Calculations on Ce₂CuO₄ (space group I4/mmm, tetragonal) with PBEsol yield a bulk elastic modulus of 159 GPa.
With r2SCAN, we obtain for W6CoPtNi4 (space group Amm2) (-4.5% biaxial strain in the (100) plane) a density of electronic states g(E) within roughly 0.4 eV on either side of the Fermi level of 0.796 states/eV per atom, a strain energy Es of 114.4 meV/atom and an average in-plane stress (σxx + σyy)/2 (tensile > 0) of -30.12 GPa.
With PBEsol+DMFT, we obtain for Ir₂Co₂RhAl₅ (space group C2/m, monoclinic) a largest long-lived d-shell local moment in the paramagnetic state of 0.258 μB, an instantaneous d-shell moment (maximum over sites) of 1.359 μB and an effective mass enhancement of 1.371.
Calculations on C₁₀H₁₄O₄Pd (space group P1̄, triclinic) with HSE06 (remark: doubtful) yield a hole effective mass (harmonic mean over directions) of 1.776 m_e.
Calculations on Hf₅In₁₁ (space group P4mm, tetragonal) with PBEsol yield a density of electronic states g(E) within roughly 0.4 eV on either side of the Fermi level of 0.411 states/eV per atom.
With PBEsol, we obtain for InB₄N₃P₂ (space group R3m, rhombohedral) a reflectance at 589 nm of 22.01 %, a refractive index at a wavelength of 589 nm of 2.732, a k at 589 nm of 0.291, a refractive index at a wavelength of 193 nm of 3.147 and a k at 193 nm of 1.986.
Calculations on Sr2AlNbO6 (space group Fm-3m) (+3.6% uniaxial strain along [111]) with HSE06 yield a calculated band gap Eg of 4.45 eV.
Calculations on MnCo₂Ni₉ (space group I4/mmm, tetragonal) (I4/mmm configuration, 67% heteroatomic pairs) with PBEsol yield a bulk elastic modulus of 224 GPa.
Calculations on Ag2CdSnSe4 (space group Aem2) with HSE06 (remark: doubtful: it includes the strain energy of another functional's geometry) yield a total energy with respect to the I4̄2m-ordered phase of 86.24 meV/atom.
With N12, we obtain for In₇NAs₆ (space group R3m, rhombohedral) (+0.8% isotropic strain within the (0001) plane) a calculated band gap Eg of 0.00 eV.
With PBEsol, we obtain for SrAg2Pt (space group Cmcm) a density of electronic states g(E) within roughly 0.2 eV on either side of the Fermi level of 0.340 states/eV per atom, an isotropic shear modulus μ (Hill approximation) of 25.43 GPa, a polycrystalline Young's modulus (Hill) of 68.21 GPa, a Poisson's ratio (Voigt–Reuss–Hill average) of 0.341, a longitudinal sound speed in the polycrystalline material of 3.301 km/s and a transverse acoustic velocity vT in polycrystalline form of 1.621 km/s.
With HSE06, we obtain for ScSb₂ (space group P4/nmm, tetragonal) a density of electronic states g(E) within roughly 0.4 eV on either side of the Fermi level of 0.466 states/eV per atom and a highest zone-center phonon frequency of the computed cell of 210.4 cm⁻¹.
With HSE06, we obtain for LaAu₂Li₂ (space group I4/mmm, tetragonal) (-1.6% isotropic strain within the (001) plane) a density of electronic states g(E) within roughly 0.2 eV on either side of the Fermi level of 0.409 states/eV per atom.
Calculations on BeFe₂O₄ (beryllium ferrite) (space group Pnma, orthorhombic) with r2SCAN yield a net magnetization of 0.00 μB per atom.
With PET-MAD-S 1.6 (machine-learned potential), we obtain for Ca2SnO4 (space group Pbam) (+3% biaxial strain in the (100) plane) a mean atomic volume of 13.6 Å3/atom. In experiments on unstrained Ca2SnO4 (Pbam), the volume is 13.02 Å³/atom (diffraction).
Calculations on Rb₂LiMnH₆ (space group P3̄m1, trigonal) with LDA yield a mean atomic volume of 13.5 Å3/atom.